Computed values

PBEsol predicts that cubic AlF3 has a V/N of 11.7 A^3/atom. Experiment gives AlF3 (R-3c) a volume of 10.90 Å³/atom (diffraction). PBEsol predicts that a two-dimensional structure of WSSe (remark: doubtful) has a conduction band minimum below the vacuum level of 3.88 eV. MACE-MPA-0 (machine-learned potential) gives SnTiSe4 (#82) a K_0 of 3 GPa. PBE predicts that TmLa6VNi2 (#127) has a lattice constant a of 12.28 Å and a cell length c of 3.750 Å. LDA gives CoFe (R-3m) (remark: doubtful) a formation energy per atom of -0.02 eV/atom. EAM (force field) gives FeCoPtNi (Pmmm) (-0.75% uniaxial strain along [010]) a total energy per atom referenced to zero strain of 0.122 meV atom⁻¹ and a uniaxial normal stress (compression negative) of -0.450 GPa. CHGNet 0.3.0 (machine-learned potential) gives ZrN (#194) (+1.5% strain along the [11-20] axis, no transverse cell relaxation) a total energy per atom referenced to zero strain of 2.503 meV atom⁻¹ and a uniaxial normal stress (compression negative) of 3.986 GPa. GFN1-xTB (tight binding) predicts that NbW3S7Se (#156) (uniaxial [11-20] strain of -0.8%) has a V/N of 17.0 A^3/atom. PBE+D3(BJ) predicts that TaTe2 (#186) has a calculated bandgap of 0.00 eV. In the lab, TaTe2 (C2/m) shows a band gap of 0 eV (metallic, no gap). PW91 predicts that fluorite-type LaH2 (fluorite (C1) input geometry) has a calculated bandgap of 0.00 eV. Measurements on it find a band gap of 0 eV (a metal, no gap). rSCAN gives a two-dimensional structure of Sc2Se2Te a conduction band minimum below the vacuum level of 4.67 eV. r2SCAN gives Na2PdC2 (#164) (at 2.5 gigapascals) a change in cell volume of -5.807 %.